First-principles data

| crystal | symmetry | system | method | volume [Å³ per atom] | experiment |
|---|---|---|---|---|---|
| WZrS₄ | P-6m2 | - | DFT-LDA | 18.6 | - |
| In₂Sn₂O₇ | Fd-3m | - | r2SCAN meta-GGA | 12.2 | - |
| ZrNbSi₂ | Pmmm | - | r2SCAN meta-GGA | 16.9 | - |
| Ge₂SSe | P2₁/m | uniaxial strain ∥ [010]: -0.75% | rev-vdW-DF2 | 22.2 | - |
| stannous oxide | Cmce | initial space group Cmc21 | PBE+D3(BJ) | 17.4 | SnO (P4/nmm): volume 18.13 Å³/atom (296 K, diffraction) |
| Mg₂Hg₃Te₅ | Imm2 | - | GGA-PBEsol | 34.0 | - |
| CdHgZn3Te5 | Cm | - | PET-OMat-S (machine-learned potential) | 32.2 | - |
| Pb₂ZrHfO₆ | P4mm | - | GGA-PBE | 14.7 | - |